(112̄0) ScAlAs₂ surface (#166), film thickness 7.6 Å; DFT (PBE); mean distance to the nearest neighbour: 2.515 Å; distance between the film's outermost nuclei: 6.417 Å; shortest distance between two atoms: 2.456 Å
Ta2MoSi6 (C222), (001) surface, 6.5 Å film; PET-MAD-S 1.6 (machine-learned potential); surface energy: 2.37 J/m²
Nb₃AsP₂ (#8), C_As defect (site 1 of 2), 16.7% C-doped; DFT (PBE); density of states within about 0.4 eV of the Fermi level: 0.297 states/eV per atom
AgPdAl₂ (#225), Si_Al defect, 25% Si-doped; DFT (r2SCAN); density of states within about 0.4 eV of the Fermi level: 0.219 states/eV per atom
(110) chalcopyrite InGaP₂ surface (#122), film thickness 4.0 Å; HSE06@PBE; electron affinity: 3.42 eV
(101̄0) wurtzite CuI surface (#186), film thickness 3.6 Å; SevenNet-0 (machine-learned potential); surface energy: 0.10 J/m²
Li₂ZnCdP₂ (#115); DFT (PBE) (remark: doubtful); mean electronic relative permittivity: 10.72
(010) In₆As₅Sb surface (#8), film thickness 6.5 Å; DFT (PBEsol); surface energy: 0.58 J/m²
(001) rutile TiO₂ surface, film thickness 4.5 Å; HSEsol; ionization energy: 6.46 eV; vs measured: ionisation energy 7.57 eV (single crystal, (001) face, UPS work function plus XPS valence-band edge)
Al₂Cd (#139); DFT (PBE); density of states within about 0.2 eV of the Fermi level: 0.376 states/eV per atom; mean Fermi velocity: 13.48 10⁵ m/s
Co2TaNb5S12 (P321); DFT (PBEsol); density: 5.971 g/cm³; mean distance to the nearest neighbour: 2.331 Å; lattice constant a: 5.680 Å; lattice constant c: 11.43 Å; mean distance from Ta to its 6 nearest neighbours: 2.456 Å; mean distance from Nb to its 6 nearest neighbours: 2.461 Å
Bi₃SbSeS₂Te₃ (#8); PBE+D3(BJ); density: 7.112 g/cm³; mean distance to the nearest neighbour: 2.835 Å; lattice constant a: 19.77 Å; lattice constant b: 4.199 Å; lattice constant c: 7.241 Å; β of the conventional cell: 98.12 °
wurtzite InSb; PBEsol+D3(BJ) (remark: doubtful: it includes the strain energy of another functional's geometry); formation energy: 0.03 eV per atom; vs measured: InSb (ZnS type, F-43m): formation enthalpy -30.7 kJ/mol (298 K)
Sn3SiC4 (P-43m), neutral Sn-on-Si antisite, 32-atom cell, from the pure elements; vdW-DF-C09 (remark: doubtful: it includes the strain energy of another functional's geometry); formation energy: 2.44 eV
Nb₃Sb (#223), Ge_Sb defect, 1 in every 8 substituted; DFT (PBEsol); density of states within about 0.4 eV of the Fermi level: 0.817 states/eV per atom
(100) NaAlGe surface (#129), film thickness 8.3 Å; DFT (PBEsol); mean distance to the nearest neighbour: 2.724 Å; distance between the film's outermost nuclei: 6.254 Å; shortest distance between two atoms: 2.476 Å